First-principles data

Formula & Space group & Theory & Volume [Å³/atom] & lab value \\
\hline
SnNa$_{2}$GeCl$_{6}$ & R3 & r²SCAN+rVV10 & 28.3 & - \\
K$_{3}$Ce$_{3}$PaS$_{8}$ (potassium cerium protactinium sulfide) & R$\bar{3}$m & r²SCAN+rVV10 & 29.6 & - \\
La$_{6}$As$_{2}$PS$_{3}$ & C2/m & r²SCAN+rVV10 & 27.1 & - \\
Cs$_{2}$BaCeO$_{4}$ (cesium barium cerium oxide) & P2/m & DFT (r2SCAN) & 21.5 & - \\
Sc$_{6}$Sn$_{2}$BiTe$_{3}$ (scandium tin bismuth telluride) & C2/m & r²SCAN+rVV10 & 25.6 & - \\
La$_{5}$GeTe$_{4}$ & I4/m & r²SCAN+rVV10 & 33.2 & - \\
Li$_{4}$PdPuO$_{6}$ (lithium palladium plutonium oxide) & C2 & DFT (r2SCAN) & 10.1 & - \\
Cs2InI5 & I4mm & r²SCAN+rVV10 & 49.7 & - \\
Cs$_{2}$CaMnI$_{6}$ (cesium calcium manganese iodide) & P$\bar{3}$m1 & r²SCAN+U+rVV10 & 42.2 & - \\
Li$_{3}$SbSe$_{4}$ & I$\bar{4}$2m & r²SCAN+rVV10 & 24.8 & - \\
RbMnNpBr6 & P-31c & r²SCAN+U+rVV10 & 36.5 & - \\
CaGa4S7 & Pmn21 & DFT (r2SCAN) & 23.9 & - \\
SrCdCo$_{2}$F$_{8}$ (strontium cadmium cobalt fluoride) & Cmmm & r²SCAN+U & 14.3 & - \\
Rh-Pt-Zn compound Rh$_{5}$Pt$_{6}$Zn & Immm & DFT (r2SCAN) & 14.5 & - \\
Ca$_{4}$Pt$_{4}$Si$_{3}$ (calcium platinum silicide) & C2/c & DFT (r2SCAN) & 19.8 & - \\
La-Sc-Mg compound La$_{3}$ScMg & C2/m & DFT (r2SCAN) & 31.8 & - \\
CaCo2Si & R-3m & DFT (r2SCAN) & 17.9 & - \\
Ca8PdAu2 & C2/m & DFT (r2SCAN) & 30.2 & - \\
Rb$_{4}$AgZn$_{3}$F$_{12}$ (rubidium silver zinc fluoride) & Im$\bar{3}$m & DFT (r2SCAN) & 14.6 & - \\
KCaCeBr$_{6}$ (potassium calcium cerium bromide) & P$\bar{3}$1c & r²SCAN+U & 38.3 & - \\
CsBrF$_{6}$ (cesium hexafluorobromate) & R$\bar{3}$ & DFT (r2SCAN) & 18.0 & volume 17.48 Å³/atom (diffraction) \\
Fe3Co & Cmme & DFT (r2SCAN) & 11.6 & - \\
Ti10Ge3As3 & P-62m & DFT (r2SCAN) & 15.9 & - \\
CuZnMo$_{2}$O$_{8}$ (copper zinc molybdenum oxide) & P1 & r²SCAN+U & 14.3 & - \\
Pd4Cu3Sb2 & C2/m & DFT (r2SCAN) & 15.2 & - \\
Y-Mg-Rh-Ga compound Y$_{2}$MgRh$_{4}$Ga$_{3}$ & P$\bar{4}$m2 & DFT (r2SCAN) & 18.0 & - \\
SbAs3 & Pmmn & DFT (r2SCAN) & 24.4 & - \\
Bi6MgO7(PO4)2 & C2 & DFT (r2SCAN) & 14.4 & - \\
Ag5Zn2Ga2 & P-1 & DFT (r2SCAN) & 16.4 & - \\
La$_{4}$AuBr$_{5}$ (lanthanum gold bromide) & C2/m & r²SCAN+rVV10 & 33.4 & - \\
Sr-Pt-Zn-Ga compound SrPt$_{2}$ZnGa & I$\bar{4}$m2 & DFT (r2SCAN) & 19.9 & - \\
Sr-Au-In compound SrAuIn$_{4}$ & Pmma & DFT (r2SCAN) & 26.3 & - \\